First-principles data

| formula | space group | system | method | result | experiment |
|---|---|---|---|---|---|
| orthorhombic W2Ti2C3 | Imm2 | - | r2SCAN+D3(BJ)-ATM+SOC | V/N 11 A^3/atom | - |
| orthorhombic Na2CsH2F | Immm | - | r²SCAN | cell length a 4.146 Å; lattice parameter b 4.580 Å; unit-cell parameter c 11.75 Å; D_calc 2.975 g/cm³; mean distance to the closest neighbouring atom 2.391 Å; mean bond length at the Na site for 5-fold coordination 2.298 Å | - |
| YScAs2O8 | I-4m2 | - | LDA | V/N 12 A^3/atom | - |
| SrTiCl6 | R-3m | - | PET-MAD-S 1.6 (machine-learned potential) | minimum optical phonon frequency ω_min at the Γ point (imaginary modes negative) -28.77 cm-1 | - |
| trigonal Zn2BeTe3 | P3m1 | - | GW (G0W0 from HSE06) | calculated band gap 3.1 eV | - |
| K2NiF4-type barium orthostannate | - | +1.6% biaxial strain in the (001) plane | HSE | calculated band gap 4.2 eV | - |
| trigonal Cd2MgSTe2 | P3m1 | - | WC | calculated Eg^dir 0.707 eV | - |
| L12 AuCu3 | Pm-3m | - | LDA | V/N 12 A^3/atom | volume 13.08 Å³/atom (diffraction) |